Compound  Space group  Case  Functional  Remark  Result  observed
orthorhombic PtPdCo3  No. 44  -  DFT (PBEsol)  -  density of states within about 0.2 eV of the Fermi level 0.956 states/eV per atom; spin polarisation near the Fermi level -64.82 %; largest spin moment on one atom 1.875 μB  -
trigonal Nb3Co2RuSi3  No. 156  -  DFT (r2SCAN)  -  density of states within about 0.2 eV of the Fermi level 0.663 states/eV per atom  -
tetragonal Mn2AgAl3  No. 123  -4.5% uniaxial strain along [001], other dimensions held  DFT (PBEsol)  -  density of states within about 0.2 eV of the Fermi level 0.550 states/eV per atom; spin polarisation near the Fermi level -41.90 %; largest spin moment on one atom 1.880 μB; magnetocrystalline anisotropy (positive for an easy axis) 0.083 meV/atom; magnetocrystalline anisotropy per volume (positive for an easy axis) 1.018 MJ/m³; orbital moment of the most magnetic element 0.030 μB  -
TaRuCoAl  Pmmm  -  DFT-LDA  doubtful: the run may have ended in a false, metastable or unconverged electronic or spin state  density of states within about 0.2 eV of the Fermi level 0.867 states/eV per atom; mean Fermi velocity 2.722 10⁵ m/s; spin polarisation near the Fermi level 4.97 %; largest spin moment on one atom 0.101 μB  -
NbC  P-6m2  -  hybrid DFT (HSE06)  -  density of states within about 0.2 eV of the Fermi level 0.651 states/eV per atom; mean Fermi velocity 4.337 10⁵ m/s; shear modulus (Hill average) 100.5 GPa; Young's modulus (Hill average) 270.8 GPa; elastic constant C11 501.8 GPa; elastic constant C12 180.5 GPa  NbC (Fm-3m): shear modulus = 198 GPa (room-temperature experiment of Brown et al. 1966), Young's modulus = 580 GPa
Fe5Ge  P-3m1  -1% biaxial strain in the (11-20) plane  DFT (r2SCAN)  -  density of states within about 0.2 eV of the Fermi level 0.648 states/eV per atom; spin polarisation near the Fermi level -37.54 %; largest spin moment on one atom 2.594 μB  -
tetragonal Pt5SnSb  No. 123  at 12 GPa  OFR2  -  density of states within about 0.2 eV of the Fermi level 0.396 states/eV per atom  -
trigonal Hf2MoSe3Te3  No. 156  -  TM  -  density of states within about 0.2 eV of the Fermi level 0.337 states/eV per atom  -
orthorhombic La2Cu2AlGa5  No. 38  +1.2% uniaxial strain along [001]  HISS+SOC  -  density of states within about 0.2 eV of the Fermi level 0.272 states/eV per atom  -
orthorhombic Au6InSb  No. 25  -  DFT (PBEsol)  doubtful: the k-mesh, or the interpolation on it, may be too coarse  density of states within about 0.2 eV of the Fermi level 0.307 states/eV per atom  -
rhombohedral Co3Sn4  No. 166  -  hybrid DFT (HSE06)  -  density of states within about 0.2 eV of the Fermi level 0.223 states/eV per atom; spin polarisation near the Fermi level 18.55 %; largest spin moment on one atom 1.732 μB  -
hexagonal niobium disulphide  No. 187  at 4 GPa  rSCAN  -  density of states within about 0.2 eV of the Fermi level 0.847 states/eV per atom; mean Fermi velocity 2.662 10⁵ m/s  -
Ca2IrZnO6  C2/m  -  DFT (PBEsol)  -  density of states within about 0.2 eV of the Fermi level 0.352 states/eV per atom; spin polarisation near the Fermi level -15.48 %; largest spin moment on one atom 1.367 μB  -
hexagonal Ta2Nb2VN5  No. 187  -  WC  -  density of states within about 0.2 eV of the Fermi level 0.099 states/eV per atom  -
cubic Zn3CuO  No. 221  on the lattice of Ni3CuO  BEEF-vdW  -  density of states within about 0.2 eV of the Fermi level 0.218 states/eV per atom; shear modulus (Hill average) 51.98 GPa; Young's modulus (Hill average) 146.0 GPa; elastic constant C11 353.0 GPa; elastic constant C12 205.0 GPa; elastic constant C44 40.89 GPa  -
B27 titanium monosilicide  -  +2.4% shear strain between [001] and [100]  SCAN  -  density of states within about 0.2 eV of the Fermi level 0.281 states/eV per atom  -
CrIrPd6  P4/mmm  -  DFT (r2SCAN)  doubtful  density of states within about 0.2 eV of the Fermi level 1.066 states/eV per atom; spin polarisation near the Fermi level 42.60 %; largest spin moment on one atom 3.487 μB  -
hexagonal titanium monocarbide  No. 187  on the lattice of MoC  GW (G₀W₀@PBEsol)  -  density of states within about 0.2 eV of the Fermi level 0.185 states/eV per atom  -
cubic tantalum monoboride  No. 225  -  hybrid DFT (HSE06)  -  density of states within about 0.2 eV of the Fermi level 0.142 states/eV per atom; shear modulus (Hill average) 173.3 GPa; Young's modulus (Hill average) 428.5 GPa; elastic constant C11 598.8 GPa; elastic constant C12 106.4 GPa; elastic constant C44 136.6 GPa  -
CoAu3  Pm-3m  on the lattice of CoPt3  r2SCAN+rVV10  -  density of states within about 0.2 eV of the Fermi level 0.334 states/eV per atom; mean Fermi velocity 7.228 10⁵ m/s; largest spin moment on one atom 1.951 μB  -
orthorhombic TiMoPtSi3  No. 38  -  DFT-LDA  -  density of states within about 0.2 eV of the Fermi level 0.586 states/eV per atom  -
MAX-phase V2GaC  -  +1% uniaxial strain along [1-100], other dimensions held  hybrid DFT (HSE06)  -  density of states within about 0.2 eV of the Fermi level 0.434 states/eV per atom  -
rhombohedral Lu2SiSe  No. 166  on the lattice of Sc2SiSe  hybrid DFT (HSE06)  -  density of states within about 0.2 eV of the Fermi level 0.177 states/eV per atom; mean Fermi velocity 6.558 10⁵ m/s  -
tetragonal TiNb2CoCu6  No. 99  -  DFT (PBEsol)  -  density of states within about 0.2 eV of the Fermi level 0.783 states/eV per atom  -
Sc3InO  Pm-3m  +1.5% uniaxial strain along [111]  OFR2  -  density of states within about 0.2 eV of the Fermi level 0.673 states/eV per atom; energy relative to the unstrained cell 1.946 meV/atom; uniaxial stress, positive in tension 2.515 GPa  -
orthorhombic Mn2ClI5  No. 38  -  optPBE-vdW  -  density of states within about 0.2 eV of the Fermi level 0.657 states/eV per atom; spin polarisation near the Fermi level 98.48 %; largest spin moment on one atom 3.780 μB  -
rhombohedral Hf2Ti2NbN5  No. 166  +1.2% biaxial strain in the (0001) plane  DFT (PBEsol)  -  density of states within about 0.2 eV of the Fermi level 0.362 states/eV per atom; energy relative to the unstrained cell 4.593 meV/atom; mean in-plane stress, positive in tension 5.778 GPa  -
γ′-TiCo3  -  -0.75% uniaxial strain along [111]  PBEsol+SOC  -  density of states within about 0.2 eV of the Fermi level 1.336 states/eV per atom; largest spin moment on one atom 0.198 μB; largest orbital moment on one atom, in size 0.013 μB  -
orthorhombic Hf3Ta3Si4  No. 38  on the lattice of Ti3Ta3Si4  BLYP  -  density of states within about 0.2 eV of the Fermi level 0.297 states/eV per atom  -
TaRhAu  I4mm  -  N12  -  density of states within about 0.2 eV of the Fermi level 0.581 states/eV per atom; mean Fermi velocity 3.621 10⁵ m/s  -
TiVN2  R-3m  -  DFT (r2SCAN)  -  density of states within about 0.2 eV of the Fermi level 0.566 states/eV per atom  -
rhombohedral GeSi8C  No. 160  on the lattice of SnSi8C  DFT (PBEsol)  -  density of states within about 0.2 eV of the Fermi level 0.078 states/eV per atom; shear modulus (Hill average) 55.55 GPa; Young's modulus (Hill average) 134.9 GPa; elastic constant C11 146.9 GPa; elastic constant C12 48.27 GPa; elastic constant C13 31.55 GPa  -